Computed values

compound; symmetry; case; expt.; functional; atomic volume [Å³ per atom]
triclinic GaTeI; P-1, No. 2; -; -; optPBE-vdW; 37.6
orthorhombic MnAlF₅; Immm, No. 71; -; MnAlF5 (Cmcm): volume 12.03 Å³/atom (diffraction); DFT-HSE06; 12.3
LiNbO3-type ZnTiO3; R3c; -4.5% uniaxial strain along [0001]; -; r2SCAN+D3(BJ)-ATM; 10.0
TaMoIr10; C2/m; -; -; r2SCAN-L; 14.8
tetragonal ScAl₂N₃; I-4m2, No. 119; under 2.5 GPa pressure; -; DFT-PBEsol; 11.5
L12 Mn₃Ge; Pm-3m, No. 221; -; -; DFT-PBEsol; 11.6
GaSn; C2/m; -; -; WC; 23.2
kesterite CZTSe; I-4, No. 82; -; Cu2ZnSnSe4 (I-42m): volume 22.93 Å³/atom (diffraction); r2SCAN+SOC; 23.1
tetragonal K₃OBr; P4/mbm, No. 127; -; -; DFT-HSE06; 28.5
Zn4S3Te; R3m; -4.5% uniaxial strain along [0001]; -; DFT (LDA); 20.2
monoclinic TlAuI₂; C2/m, No. 12; -0.5% [001] uniaxial strain; -; SCAN+rVV10; 40.3
hexagonal AlNiP; P6₃/mmc, No. 194; -; -; DFT-r2SCAN; 13.5
monoclinic CdHg₃Se₂STe; Cm, No. 8; -; -; WC; 29.3
cubic Mn₄Ni₄BiSb₃; P-43m, No. 215; -; -; DFT-HSE06; 17.8
m-hafnium oxide; -; -; volume 11.53 Å³/atom (diffraction); vdW-DF2; 12.2
orthorhombic Zr₃Co; Cmcm, No. 63; -; volume 19.83 Å³/atom (diffraction); PET-OMAD-S (machine-learned potential); 19.0
rhombohedral ordered In₀.₂₅Ga₀.₇₅N; R3m, No. 160; -; -; r2SCAN+D3(BJ)-ATM; 12.3
cubic PtCd₂; Fm-3m, No. 225; -; -; DFT-PBEsol; 21.1
Ba2SnPbO6; Fm-3m; -; -; DFT-HSE06; 14.8
monoclinic InAl₂NAs₂; Cm, No. 8; -; -; r2SCAN+SOC; 19.3
cubic NaAg₃ZrSe₄; P-43m, No. 215; biaxial ε∥ = -2%, (111) plane; -; DFT (LDA); 25.5
monoclinic Hf₂PtSe₂S₂Te₂; Cm, No. 8; -; -; r2SCAN+D3(BJ); 24.8
rhombohedral In₇P₆Sb; R3m, No. 160; -; -; SevenNet-l3i5 (machine-learned potential); 27.7
orthorhombic BaZnTe₂O₇; Ama2, No. 40; under 2.5 GPa pressure; BaZnTe2O7 (Ama2) at ambient pressure: volume 14.12 Å³/atom (296 K, diffraction); SevenNet-l3i5 (machine-learned potential); 14.4
orthorhombic LaCo₄Al; Cmmm, No. 65; -; -; DFT-HSE06; 16.7
orthorhombic Ti₃Te; Cmcm, No. 63; -; -; DFT-r2SCAN; 18.5
tetragonal Ga₂AlN₃; I-4m2, No. 119; under 10 GPa pressure; -; DFT-PBEsol; 10.6
tetragonal TaNi₂; I4/mmm, No. 139; -; volume 13.11 Å³/atom (diffraction); DFT-HSE06; 12.9
tetragonal Ti₂Cd; I4/mmm, No. 139; -; volume 18.36 Å³/atom (diffraction); AM05; 17.5
B2AsSb; R3m; +0.8% biaxial strain in the (0001) plane; -; PET-MAD-S 1.6 (machine-learned potential); 16.1
tetragonal Mg₃Pt₂In; P4/mmm, No. 123; -; -; DFT (LDA); 17.0
rhombohedral LiIrBi₂O₆; R3, No. 146; biaxial ε∥ = -1.2%, (11-20) plane; -; DFT-PBEsol; 12.3